Calculated properties

AM05 run on NbV2C2 (space group R-3m) finished: near-Fermi-level density of states (DOS, window half-width ≈ 0.2 eV) = 0.516 states/eV per atom
GGA-PBEsol run on SnSe (tin(II) selenide) (space group I4/m) (remark: doubtful) finished: ε∞ (isotropic average) = 11.27, isotropically averaged refractive index n(λ → ∞) = 3.357; vs expt.: SnSe (Pnma): electronic permittivity 16 (single crystal, along c, 295 K, far-infrared reflectance), refractive index 3.595 (extrapolated to infinite wavelength)
rev-vdW-DF2 run on MnCu8 (space group I4/mmm) (remark: not the ground state; doubtful: it includes the strain energy of another functional's geometry) finished: E_form = 0.06 eV atom⁻¹
GGA-PBEsol run on Ca2HfSe4 (space group I4/mmm) finished: lowest zone-center optical phonon frequency (negative if imaginary) = -85.12 cm^-1
TASK run on RbClF (space group I4/mmm), on the lattice of KClF finished: theoretical band gap Eg = 3.96 eV
r²SCAN run on SrPtCuZn (space group R3m), under uniaxial strain of +2.4% in the [1-100] direction finished: lattice parameter a = 4.407 Å, lattice parameter c = 15.72 Å, density ρ = 7.895 g/cm^3, mean nearest-neighbour distance = 2.633 Å, distance from strontium to the closest atom in its first coordination shell = 2.945 Å, maximum first-shell Sr–neighbour separation r_max = 3.758 Å
HSE run on Ba2N2H (space group C2/c), -1% biaxial strain in the (001) plane finished: mean atomic volume = 20.5 A^3/atom
PBEsol+D3 run on AsSCl (space group P2_1/m) finished: lowest zone-center optical phonon frequency (negative if imaginary) = 81.82 cm^-1
rev-vdW-DF2 run on Zr4W (space group I4/m) finished: theoretical band gap Eg = 0.00 eV
SG4 run on ZrGeO4 (zirconium orthogermanate) (space group Cmmm) finished: incompressibility = 217 GPa; vs expt.: ZrGeO4 (I41/a): bulk modulus 238 GPa (high-pressure angle-dispersive powder X-ray diffraction)
optPBE-vdW run on LaGaIn2O6 (space group R-3) finished: mean atomic volume = 14.8 A^3/atom
optB88-vdW run on Hf2InN (space group P6_3/mmc) finished: mean atomic volume = 16.9 A^3/atom